* AgZn2GaS4 (No. 40): PBEsol+D3(BJ) (remark: doubtful: it includes the strain energy of another functional's geometry) total-energy difference E − E(ordered I-42m) 39.03 meV atom⁻¹
* CsAcSe2 (No. 194), in the unit cell of CsAcTe2: PBEsol B0 12 GPa
* In3Se2 (No. 166): MS1 volume 27.0 Å^3/atom
* Ti2CrCN2 (No. 42), at p = 4 GPa: HSE06 theoretical bandgap 0.00 eV
* 15R-zinc sulfide: PBEsol CBM effective mass 0.17 mₑ; vs experiment: ZnS (phase not stated): electron mass 0.28 m_e (300 K)
* Ga3Al2As4Sb (No. 8): PET-OMat-S (machine-learned potential) Voigt–Reuss–Hill shear modulus 36.55 GPa, VRH Young's modulus 90.73 GPa, Poisson's ratio νH in the Hill approximation 0.241, Vickers hardness (empirical model) 5.519 GPa, longitudinal sound velocity vl (polycrystalline) 4.841 km s⁻¹, transverse wave speed cT in a polycrystalline solid 2.827 km s⁻¹
* HfCuSi (P63/mmc): r²SCAN volume 15.2 Å^3/atom
* CdPb4Se5 (No. 139): HSE12s theoretical bandgap 0.79 eV
* PtIrNiSi3 (No. 6): GAM electronic density of states near the Fermi level (within about 0.4 eV) 0.221 states/eV per atom
* W4Mo3 (I4/mmm), +2% uniaxial strain along [110]: r2SCAN+rVV10 (remark: doubtful) electronic density of states near the Fermi level (within about 0.2 eV) 0.442 states/eV per atom
* Sb2Te3 (R-3m): HSE06+D3(BJ) (remark: doubtful) electronic density of states near the Fermi level (within about 0.2 eV) 0.208 states/eV per atom
* ordered CdS0.8Se0.2 (No. 160), +1% equibiaxial strain in (0001): PBEsol volume 25.7 Å^3/atom
* ordered NaBr0.5I0.5 (No. 166), P2/m configuration, 50% heteroatomic pairs: HSE06 cell length a 4.407 angstrom, unit-cell edge length c 21.59 angstrom, density 3.469 g/cm^3, avg. NN distance rNN 3.080 angstrom
* YMn2Co2 (No. 139): r²SCAN (remark: doubtful) cell length a 3.913 angstrom, unit-cell edge length c 10.15 angstrom, density 6.765 g/cm^3, avg. NN distance rNN 2.435 angstrom, minimum distance from Y to its nearest neighbors 2.970 angstrom, longest Y bond length in the first coordination shell 3.205 angstrom
* Ta2Pd2AlIn (No. 115): HSE06 theoretical minimum direct band gap 0.589 eV, Voigt–Reuss–Hill shear modulus 72.93 GPa, VRH Young's modulus 190.4 GPa, second-order elastic constant C11 269.3 GPa, second-order elastic constant C12 94.75 GPa, second-order elastic constant C13 124.9 GPa
* ZrIr2Au (No. 123): r²SCAN volume 16.2 Å^3/atom
* Ti2TaMo5 (P4/mmm): OFR2 (remark: doubtful: it includes the strain energy of another functional's geometry) total-energy difference E − E(ordered I4/mmm) -1.647 meV atom⁻¹
* ordered In0.75Ga0.25P (No. 166), at p = 6 GPa: AM05 theoretical bandgap 0.00 eV; vs experiment: In0.75Ga0.25P (P63mc): band gap 1.6 eV (nanostructure, 10 K, photoluminescence assigned to band-to-band emission)
* Al2Si2O7 (No. 14): r²SCAN (remark: doubtful) hole effective mass (harmonic mean over directions) 3.101 mₑ
* VMo5Sn2 (No. 115): r²SCAN formation energy from the elements 0.00 eV/atom
* ordered SrTe0.25Se0.75 (No. 74): PBEsol formation energy from the elements -1.96 eV/atom
* Fe6BSi2 (No. 189): PBEsol theoretical bandgap 0.00 eV
* MgTi3Ru4 (No. 166): PBEsol lowest q = 0 optical phonon frequency ν_opt (minus sign if imaginary) 144.9 cm^-1
* MgCu5S5Se (No. 156), +1.5% equibiaxial strain in (0001): r²SCAN out-of-plane strain normal to (0001) -1.460 %
* SmMnGa (No. 129): MACE-MPA-0 (machine-learned potential) second-order elastic constant C44 25.24 GPa, Poisson's ratio νH in the Hill approximation 0.290, longitudinal sound velocity vl (polycrystalline) 3.380 km s⁻¹, transverse wave speed cT in a polycrystalline solid 1.839 km s⁻¹, elastic Debye temperature θD 220.5 K
* Cs2PbCl2At2 (No. 139): PBEsol hole effective mass (harmonic mean over directions) 0.589 mₑ, Voigt–Reuss–Hill shear modulus 4.87 GPa, VRH Young's modulus 13.16 GPa, second-order elastic constant C11 38.39 GPa, second-order elastic constant C12 8.52 GPa
* Ir3Au5 (No. 123): SevenNet-l3i5 (machine-learned potential) lowest q = 0 optical phonon frequency ν_opt (minus sign if imaginary) 21.84 cm^-1
* Cd3Hg5O8 (P1), at 4 GPa: GW (G0W0 from r2SCAN) theoretical bandgap 1.45 eV
* MgCdCoAs2O8 (No. 1), +0.8% equibiaxial strain in (001): r²SCAN net magnetization 0.23 μ_B/atom
* LiCa2AgCl6 (No. 146), at p = 1.5 GPa: r²SCAN median energy of optical transitions 9.810 eV
* Co2Pt3Ni3 (No. 8): r²SCAN mean Co-site bond distance (CN = 12) 2.563 angstrom
* Se3S2 (Cc): M06-2X theoretical bandgap 4.63 eV